Formula	Space group	System	Theory	Remark	Result	observed
Cr3GaC2	P63/mmc	-	PBEsol	-	volume per atom 10.0 Å³/atom	-
Ru3Pd3Al5Ga	Cmm2	-	r2SCAN	-	lattice constant a 4.298 Å; b 12.90 Å; lattice constant c 5.932 Å; theoretical density 8.352 g/cc; mean nearest-neighbour distance 2.577 Å	-
Zr6CAs	R-3	-	r2SCAN	-	bulk modulus 109 GPa	-
HgZn2SeTe2	P3m1	-	r2SCAN	-	E_f -0.45 eV atom⁻¹	-
ordered Si0.25Ge0.75	P3m1	(0001) in-plane biaxial strain of -1.5%	r2SCAN	-	volume per atom 21.5 Å³/atom	-
ZnAl2SnN4	Pm	-	rev-vdW-DF2	doubtful: it includes the strain energy of another functional's geometry	E_f -0.74 eV atom⁻¹	-
1T-platinum diselenide	-	uniaxial strain ε = -0.5% along [11-20]	rev-vdW-DF2	-	density of states N(E) averaged over approximately E_F ± 0.2 eV 0.279 states/eV per atom; mean magnitude of the group velocity on the Fermi surface 4.232 10⁵ m/s; energy difference ΔE with respect to the unstrained lattice 0.198 meV/atom; uniaxial stress (tension positive) -0.602 GPa	-
Ba2TcSe4	I4/mmm	(100) in-plane biaxial strain of +2.4%	PET-OMAD-S (machine-learned potential)	-	volume per atom 28.0 Å³/atom	-
Li2SnF6 (lithium hexafluorostannate)	P312	-	MS-B86bl	-	volume per atom 12.4 Å³/atom	-
TlNiAlF6	P312	+3.6% biaxial (0001) strain at constant perpendicular cell length	HSE06	-	electron effective mass 4.70 m0	-
Cu4P3Se4	P-1	-	PET-OMAD-S (machine-learned potential)	-	volume per atom 19.3 Å³/atom	-
VCu3	Fm-3m	-	LDA	-	density of states N(E) averaged over approximately E_F ± 0.2 eV 0.554 states/eV per atom; mean magnitude of the group velocity on the Fermi surface 2.738 10⁵ m/s	-
Nb2WCo4Ag	Pmmm	uniaxial strain ε = -1.5% along [100]	r2SCAN	-	volume per atom 13.4 Å³/atom	-
GaVS4	Pnc2	-	r2SCAN	without LO-TO splitting	highest Γ-point phonon frequency 387 1/cm	-
In3AlP2Sb2	Cm	-	PBEsol	doubtful	hole effective mass m_h* harmonically averaged over directions 0.096 m0	-
K5AuP2	R-3m	-	PBEsol	doubtful	ε(0) 14.7	-
C18H4Br4N4S4	P-1	-	SCAN0	-	calculated smallest valence-to-conduction band gap at the same k-point 2.965 eV	-
PtN2	Pa-3	+1.5% uniaxial strain along [001]	HSE06	-	volume per atom 9.2 Å³/atom	-
Pb2Hf7O16	R-3	shear strain of +1.8% between the [1-100] and [0001] directions	HSE06	-	calculated band gap 4.51 eV	-
Pd7Cd	Fm-3m	-	PBEsol	doubtful	density of states N(E) averaged over approximately E_F ± 0.2 eV 1.560 states/eV per atom	-
ZnHfO3	Amm2	-	SOGGA	-	E_f -2.34 eV atom⁻¹	-
Fe2Pt3Co2	C2/m	-	HSE06	doubtful: the cell isn't fully relaxed	calculated band gap 0.00 eV	-
dimorphite (tetraarsenic trisulfide)	Pnma	at a pressure of 2 GPa	r2SCAN+D3(BJ)	-	volume per atom 23.4 Å³/atom	As4S3 (Pnma) at ambient pressure: volume 26.08 Å³/atom (diffraction)
TaMnPt2	I4/mmm	-	PET-OMat-S (machine-learned potential)	-	lowest optical phonon frequency at Γ (imaginary shown as negative) 102.1 1/cm	-